Computed values

At the GGA-PBEsol level, Cu3PSb [Pmm2] shows a volume of 16.4 Å³ per atom.

In experiments on CuGaO2 (R-3m), the volume is 11.32 Å³/atom (diffraction). At the PET-MAD-S 1.6 (machine-learned potential) level, delafossite CuGaO2 [R-3m] shows a volume of 10.9 Å³ per atom.

According to PET-MAD-S 1.6 (machine-learned potential), Ti3VB4 [Pm] (+3% biaxial strain in the (001) plane) has a volume of 10.7 Å³ per atom.

When unstrained O2Si (C2221) is measured, the volume is 15.08 Å³/atom (diffraction). According to PET-OMat-S (machine-learned potential), orthorhombic tridymite (O2Si) [C222_1] (under uniaxial strain of +2% in the [010] direction) has a volume of 15.8 Å³ per atom.

In experiments on AlN (P63mc), the volume is 10.43 Å³/atom (diffraction). At the SCAN level, AlN [P6_3/mmc] (atoms initially in the NiAs-type arrangement) shows a volume of 8.4 Å³ per atom.

At the r²SCAN level, Fe2Hf [Fd-3m] shows a volume of 14.4 Å³ per atom.

At the GGA-PBEsol level, H2HgO4Sn [Pmc2_1] shows a volume of 10.9 Å³ per atom.

According to r²SCAN, C3Ge5 [P3m1] (pressurized to 4 GPa) has a volume of 15.0 Å³ per atom.

At the WC level, C2TiV [R-3m] shows a volume of 9.4 Å³ per atom.

At the MACE-MPA-0 (machine-learned potential) level, La2LuAlO6 [P4/mmm] shows a volume of 13.1 Å³ per atom.

In experiments on O3PbTi (P4mm), the volume is 12.68 Å³/atom (298 K, diffraction). At the r²SCAN level, cubic O3PbTi [Pm-3m] (Pmmm prior to relaxation) shows a volume of 12.2 Å³ per atom.

At the r²SCAN level, CoTiZn2 [Fm-3m] shows a volume of 13.0 Å³ per atom.

At the r²SCAN level, ordered In0.75Ga0.25Se [I-42m] shows a volume of 27.2 Å³ per atom.

According to PBE+D3, AlAsBN [P-6m2] has a volume of 15.8 Å³ per atom.

In experiments on BiNaO2 (C2/c), the volume is 15.60 Å³/atom (diffraction). At the SevenNet-0 (machine-learned potential) level, BiNaO2 [R-3m] shows a volume of 15.6 Å³ per atom.

At the CHGNet 0.3.0 (machine-learned potential) level, F3Pd4S5 [Imm2] (pressurized to 3 GPa) shows a volume of 16.7 Å³ per atom.

According to r2SCAN+rVV10, SnMgO2 [P4mm] has a volume of 17.3 Å³ per atom.

At the r2SCAN+rVV10 level, CNbPbSn [R3m] shows a volume of 22.5 Å³ per atom.

At the GGA-PBE level, ordered Cd0.25Hg0.5Zn0.25S [Cm] shows a volume of 24.9 Å³ per atom.

When AlO3Y (P63/mmc) is measured, the volume is 12.34 Å³/atom (diffraction). At the PET-OMAD-S (machine-learned potential) level, AlO3Y [R-3] shows a volume of 11.2 Å³ per atom.

At the r²SCAN level, cubic perovskite CdCsF3 [Pm-3m] shows a volume of 18.1 Å³ per atom.

Experimentally, unstrained MgS (Fm-3m) has a volume of 17.61 Å³/atom (diffraction). At the PET-OMat-S (machine-learned potential) level, B4 MgS ((0001)-plane biaxial strain: -1.6%) shows a volume of 22.7 Å³ per atom.

According to optB88-vdW, Al4CuRu [I422] has a volume of 15.8 Å³ per atom.

According to r²SCAN, ordered In1.5Al1.5N2P [P3m1] (pressurized to 9 GPa) has a volume of 15.0 Å³ per atom.

At the GGA-PBE level, CO8Sn3 [P3m1] shows a volume of 23.2 Å³ per atom.

At the SevenNet-0 (machine-learned potential) level, L12 Ir3Sc shows a volume of 15.4 Å³ per atom.

According to r²SCAN, ordered Ba0.5Sr0.5ZrO3 [P4/mmm] (pressurized to 3 GPa) has a volume of 14.3 Å³ per atom.

Experiment gives Ca3O6W (P21/c) at ambient pressure a volume of 12.91 Å³/atom (diffraction). At the SevenNet-l3i5 (machine-learned potential) level, Ca3O6W [R-3] (pressurized to 8 GPa) shows a volume of 13.5 Å³ per atom.

According to GGA-PBEsol, ordered Sn0.5Ge0.5O2 [Cmmm] has a volume of 10.8 Å³ per atom.

At the MACE-MPA-0 (machine-learned potential) level, N2SiZn [P3m1] ((0001)-plane biaxial strain: +1.5%) shows a volume of 11.1 Å³ per atom.

At the SevenNet-0 (machine-learned potential) level, ordered Ti0.25Zr0.75O2 [Pmm2] shows a volume of 11.4 Å³ per atom.

When unstrained KNbO3 (P4mm) is measured, the volume is 12.98 Å³/atom (diffraction). According to GGA-PBEsol, KNbO3 [Pm-3m] ((001)-plane biaxial strain: +3%) has a volume of 13.2 Å³ per atom.